LuTeVO₆ (space group P3̄1c) by PBE+U -> maximum local spin moment 0.000 μ_B
PbMn₆GeC₂ (space group P4/mmm) by GGA-PBE -> maximum local spin moment 2.085 μ_B
Tl₃Ni₂O₄ (space group Fddd) by PBE+U -> maximum local spin moment 1.780 μ_B
CrAgS₂ (space group C2/m), +2.4% biaxial strain in the (001) plane, other dimensions held by GGA-PBEsol -> maximum local spin moment 2.650 μ_B, E_strain 15.26 meV atom⁻¹, mean in-plane normal stress in the tension-positive convention 5.481 GPa [measured: CrAgS2 (R3m): ordered moment 2.66 μB (for Cr, at 1.5 K, by neutron diffraction, on a powder)]